Calculated properties

TiNiIn [P63/mmc] by DFT-HSE06 => volume 15.5 Å^3/atom
Ta5W [P-3m1] by DFT (LDA) => volume 16.7 Å^3/atom
Cd4Hg2Se2Te3S [C2] by DFT-PBEsol (remark: doubtful: it relaxed to a cell whose proportions differ from the given one's by over 8%) => volume 30.6 Å^3/atom
L21 TiNi2In by DFT-r2SCAN => volume 14.0 Å^3/atom
SrNiAuCd [R3m], +4.5% (11-20) biaxial strain by DFT-HSE06 => volume 25.0 Å^3/atom
YFeB2O6 [R-3] by PET-OMat-S (machine-learned potential) (remark: not the ground state) => volume 10.6 Å^3/atom
NaSc2NbO6 [R3] by DFT-r2SCAN => volume 12.1 Å^3/atom
GaAlAsSb [P3m1], at p = 6 GPa by DFT-PBEsol => volume 23.7 Å^3/atom
Zr4CdAg [P4/mmm] by rMS-RPBEl => volume 21.9 Å^3/atom
zircon-type ScVO4 by PET-MAD-S 1.6 (machine-learned potential) => volume 11.8 Å^3/atom [experiment: volume 11.72 Å³/atom (diffraction)]
LaIrH6 [R-3m] by vdW-DF3-opt1 => volume 9.1 Å^3/atom
HfSn2 [Cmcm], -2.25% biaxial strain in the (001) plane by DFT-r2SCAN => volume 22.2 Å^3/atom
BeZnTeSe [Cc] by DFT (LDA) => volume 21.4 Å^3/atom
Ba3CaTe4 [Cmmm] by PBEsol+D3(BJ)-ATM => volume 37.6 Å^3/atom
Be3ZnSe4 [P-43m], at 10 GPa by PET-OMat-S (machine-learned potential) => volume 16.8 Å^3/atom
Zr3Au3Cu2 [P-62m] by DFT-HSE06 => volume 18.1 Å^3/atom
AgCaAsO4 [I-4] by DFT-r2SCAN => volume 17.5 Å^3/atom
BaSbAs [P21/m] by HISS => volume 32.4 Å^3/atom
Ag2In2Sb [P-3m1] by BEEF-vdW (remark: doubtful: it relaxed to a cell whose proportions differ from the given one's by over 8%) => volume 26.4 Å^3/atom
MoNb2Ru3 [P4/mmm] by DFT-r2SCAN => volume 15.4 Å^3/atom
Rb2NiF6 [Fm-3m] by PET-OMat-S (machine-learned potential) => volume 17.6 Å^3/atom [experiment: volume 16.83 Å³/atom (diffraction)]
SrTiO3 [P21/m], ε_[001] = -3%, uniaxial by DFT-PBEsol => volume 15.9 Å^3/atom [experiment: unstrained SrTiO3 (Pm-3m): volume 11.91 Å³/atom (diffraction)]
Ba2TiTaO6 [P4/mmm] by DFT-r2SCAN => volume 13.3 Å^3/atom
ZrTeSe4 [C2/m] by optB88-vdW => volume 27.6 Å^3/atom